Lu2Si2O7 (C2/m): calculated and measured properties

### Lattice thermal conductivity at 300 K
| source | value | notes |
|---|---|---|
| Boltzmann equation in PET-MAD, on a structure that the potential relaxed and DFT didn't, by the Boltzmann equation in a learned potential | 7.68 W/(m K) | calculated |
| experiment | 4.4 W/(m K) | thermal conductivity, 295 K |
| experiment | 8.7 W/(m K) | thermal conductivity, polycrystal, 295 K, steady-state thermoreflectance |